First-principles data

Formula & Space group & experiment & Method & Result \\
\hline
Y4PbRbTe4 & R-3m & - & r2SCAN meta-GGA & D_calc 5.83 g/cm3; cohesive energy (E_coh) 4.37 eV atom⁻¹; DOS at the Fermi level 0.30 per eV per atom \\
brezinaite (Cr3S4) & C2/m & volume = 15.71 Å³/atom (diffraction) & r2SCAN+rVV10 & cell volume per atom 16.6 Å3/atom \\
Ti5In3Ga & P63/mcm & - & DFT (PBE) & formation energy -0.20 eV atom⁻¹ \\
ZrCuRbSe3 & Cmcm & - & DFT (PBE) & D_calc 5.05 g/cm3; energy relative to competing phases -70 meV/atom; cohesive energy (E_coh) 4.20 eV atom⁻¹ \\
AuCuCs2S2 & C2/m & - & r2SCAN+rVV10 & cell volume per atom 31.2 Å3/atom \\
orthorhombic perovskite TcSrO3 & Pnma & - & DFT (PBE) & cell volume per atom 12.6 Å3/atom \\
LiB2F7 & P21 & - & DFT (PBE) & formation energy -2.89 eV atom⁻¹ \\
dithallium tritelluride & I41md & Tl2Te3 (monoclinic, Cc): density = 7.988 g/cm³ (X-ray density, X-ray diffraction) & r2SCAN meta-GGA & D_calc 5.91 g/cm3; cohesive energy (E_coh) 2.28 eV atom⁻¹ \\
CdHg4O5 & C2 & - & DD-r2SCANH with spin-orbit coupling & DD-r²SCANH direct–fundamental gap difference Eg,dir − Eg 0.06 eV \\
Ba2N & R-3m & volume = 35.03 Å³/atom (293 K, diffraction) & r2SCAN+rVV10 & cell volume per atom 34.7 Å3/atom \\
ThP2 & Pnma & - & r2SCAN meta-GGA & magnetic moment 0.00 Bohr magnetons per atom \\
selenium dioxide & Cccm & SeO2 (P42/mbc): formation enthalpy = -225.4 kJ/mol (298 K) & r2SCAN+rVV10 & formation energy -0.71 eV atom⁻¹ \\